{"compound": "tetragonal Hf₄N₂O₅", "space_group": "I4cm", "method": "PBEsol", "remark": "doubtful: two programs disagree under PBEsol", "ΔEf [eV/atom]": -2.98}
{"compound": "trigonal Mo₂Ru₃", "space_group": "P3m1", "system": "+1.5% axial strain in the [0001] direction", "method": "r2SCAN", "lattice constant a [Å]": 2.735, "c [Å]": 22.42, "volumetric mass density [g/cc]": 11.32, "average nearest-neighbor distance ⟨dNN⟩ [Å]": 2.700, "distance from molybdenum to the closest atom in its first coordination shell [Å]": 2.697, "distance from molybdenum to the furthest atom in its first coordination sphere [Å]": 2.981}
{"compound": "Sc4Ag2ZnAl", "space_group": "R-3m", "method": "HSE03", "remark": "without LO-TO splitting", "highest-frequency Γ mode without LO–TO splitting [1/cm]": 277}
{"compound": "L12 Pb₃U", "method": "SevenNet-0 (machine-learned potential)", "mean atomic volume [Å³/atom]": 28.4, "expt.": "volume = 27.49 Å³/atom (diffraction)"}
{"compound": "tetragonal Ba₅La₂SrZn₈", "space_group": "I4/mmm", "method": "PET-MAD-S 1.6 (machine-learned potential)", "lowest optical phonon frequency at Γ (imaginary shown as negative) [1/cm]": 29.98}
{"compound": "CrRh2S4", "space_group": "Fd-3m", "method": "PBEsol", "lattice constant a [Å]": 9.758, "volumetric mass density [g/cc]": 5.520, "average nearest-neighbor distance ⟨dNN⟩ [Å]": 2.285}
{"compound": "tetragonal Ru₄SiV₂Zn", "space_group": "P4/nmm", "system": "(100)-plane biaxial strain: +3%", "method": "PBEsol", "mean atomic volume [Å³/atom]": 13.3}
{"compound": "triclinic CRuZr₆", "space_group": "P1̄", "system": "at the lattice parameters of Zr₆RuO", "method": "r2SCAN", "average nearest-neighbor distance ⟨dNN⟩ [Å]": 2.296, "mean distance between the carbon site and the 6 closest atoms [Å]": 2.265}